{"compound": "CoAl", "system": "(001) film, about 12 Å thick (on the ordered crystal's own axes), with Ag for the outermost Al", "method": "DFT (r2SCAN)", "remark": "doubtful", "electron work function [eV]": 4.5}
{"compound": "PdNiInSb", "system": "(100)-oriented slab, approximately 7 Å thick, indexed in the ordered unit cell, with Sn on the outermost In sites", "method": "DFT (PBEsol)", "electron work function [eV]": 4.5}
{"compound": "Al4C2Si", "space_group": "R-3m", "system": "(11-20) surface, 5.3 Å film", "method": "DFT (r2SCAN)", "electron work function [eV]": 4.2}
{"compound": "rhombohedral TiCrC2", "space_group": "R-3m", "system": "(11-20)-oriented surface, 7.3 Å thick layer", "method": "DFT (r2SCAN)", "electron work function [eV]": 4.4}
{"compound": "tetragonal Ta2NbC3", "space_group": "I4/mmm", "system": "(001)-oriented surface, 20.2 Å thick layer", "method": "DFT-LDA", "electron work function [eV]": 4.1}
{"compound": "TiSSe", "space_group": "P3m1", "system": "sheet, 3 layers", "method": "PBE+D3(BJ)", "remark": "doubtful", "electron work function [eV]": 5.5}
{"compound": "cubic CdH2", "space_group": "Fm-3m", "system": "(111)-oriented surface, 17.5 Å thick layer", "method": "hybrid DFT (HSE06)", "remark": "doubtful: the cells may differ in a second way, such as a distortion that only some of them made, so their differences needn't come from the stated change", "electron work function [eV]": 3.5}
{"compound": "PtNiGeSi", "space_group": "Pmc21", "system": "(010) surface, 18.0 Å film", "method": "DFT-LDA", "electron work function [eV]": 5.0}
{"compound": "orthorhombic TiNbO4", "space_group": "Cmmm", "system": "(100)-oriented surface, 6.6 Å thick layer", "method": "DFT (PBEsol)", "electron work function [eV]": 4.6}
{"compound": "hexagonal GaSe", "space_group": "P63/mmc", "system": "(10-10)-oriented surface, 6.5 Å thick layer", "method": "revPBE+D3(BJ)", "electron work function [eV]": 4.7, "observed": "GaSe (P-6m2): work function 5.2 eV (ultraviolet photoemission in ultrahigh vacuum)"}
{"compound": "tetragonal HfTi2Fe", "space_group": "P4/mmm", "system": "(110)-oriented surface, 4.2 Å thick layer", "method": "DFT-LDA", "remark": "doubtful", "electron work function [eV]": 4.2}
{"compound": "trigonal VS2", "space_group": "P-3m1", "system": "nanosheet, layer count 3", "method": "DFT-LDA", "electron work function [eV]": 5.8}
{"compound": "tetragonal Fe5PtNi4", "space_group": "P4/mmm", "system": "(110)-oriented surface, 5.4 Å thick layer", "method": "DFT (PBEsol)", "electron work function [eV]": 4.9}
{"compound": "HfTaSi2", "space_group": "R-3m", "system": "(11-20) surface, 7.3 Å film", "method": "DFT (PBE)", "electron work function [eV]": 4.5}
{"compound": "bcc Cr", "system": "(001)-oriented surface, 8.5 Å thick layer", "method": "DFT (PBEsol)", "remark": "doubtful", "electron work function [eV]": 4.2, "observed": "Cr (Im-3m): work function 4.5 eV (approximate)"}
{"compound": "orthorhombic NbWMo", "space_group": "Fmm2", "system": "(010)-oriented surface, 4.5 Å thick layer", "method": "DFT (PBE)", "electron work function [eV]": 4.7}
{"compound": "cubic IrSi", "space_group": "P213", "system": "(001)-oriented surface, 9.5 Å thick layer", "method": "DFT (PBE)", "electron work function [eV]": 4.7, "observed": "IrSi (Pnma): work function 5.08 eV (photoemission in UHV)"}
{"compound": "orthorhombic WCrSi4", "space_group": "Cmmm", "system": "(100)-oriented surface, 4.4 Å thick layer", "method": "DFT (PBE)", "remark": "doubtful", "electron work function [eV]": 4.6}
{"compound": "tetragonal Mn2Sb", "space_group": "P4/nmm", "system": "(100)-oriented surface, 3.9 Å thick layer", "method": "DFT (PBE)", "remark": "not the ground state", "electron work function [eV]": 3.9}
{"compound": "orthorhombic Fe2CoNi", "space_group": "Imm2", "system": "(100)-oriented surface, 6.2 Å thick layer", "method": "DFT-LDA", "electron work function [eV]": 4.2}
{"compound": "orthorhombic ordered PtIn1.5Al0.5", "space_group": "Cmmm", "system": "(010)-oriented surface, 6.3 Å thick layer", "method": "DFT (PBEsol)", "electron work function [eV]": 4.5}
{"compound": "tetragonal HgTe", "space_group": "I-4m2", "system": "(100)-oriented surface, 8.8 Å thick layer", "method": "DFT (PBEsol)", "electron work function [eV]": 4.7, "observed": "HgTe (F-43m): work function 5.9 eV"}
{"compound": "hexagonal Pt2Si3", "space_group": "P63/mmc", "system": "(11-20)-oriented surface, 3.9 Å thick layer", "method": "DFT (PBE)", "electron work function [eV]": 4.9}
{"compound": "β-LiAl", "space_group": "Fd-3m", "system": "(110)-oriented surface, 11.2 Å thick layer", "method": "DFT (PBE)", "electron work function [eV]": 4.0}
{"compound": "Sb", "system": "(10-11) film, about 11 Å thick", "method": "hybrid DFT (HSE06)", "remark": "doubtful: this k-mesh is coarse for a metal", "electron work function [eV]": 4.9}
{"compound": "tetragonal VTiTaC3", "space_group": "I4mm", "system": "(110)-oriented surface, 8.6 Å thick layer", "method": "DFT (PBEsol)", "electron work function [eV]": 3.9}
{"compound": "PbSiGe2", "space_group": "Pmn21", "system": "(100) surface, 10.5 Å film", "method": "DFT (PBE)", "electron work function [eV]": 4.5}
{"compound": "trigonal Hf2CrN3", "space_group": "P-3m1", "system": "(10-10)-oriented surface, 8.2 Å thick layer", "method": "DFT (PBE)", "electron work function [eV]": 3.8}
{"compound": "orthorhombic FePtNi2", "space_group": "Imma", "system": "(110)-oriented surface, 4.2 Å thick layer", "method": "DFT (PBEsol)", "electron work function [eV]": 5.2}
{"compound": "W", "system": "(001)-oriented slab, roughly 14 Å in thickness, outermost W sites occupied by Ta", "method": "DFT (PBEsol)", "electron work function [eV]": 4.2}
{"compound": "HfV3", "space_group": "Cmmm", "system": "(010) surface, 9.2 Å film", "method": "DFT (PBE)", "electron work function [eV]": 4.2}
{"compound": "rocksalt SnSe", "space_group": "Fm-3m", "system": "(110)-oriented surface, 6.3 Å thick layer", "method": "DFT (r2SCAN)", "remark": "doubtful", "electron work function [eV]": 4.2, "observed": "SnSe (Pnma): work function 3.9 eV"}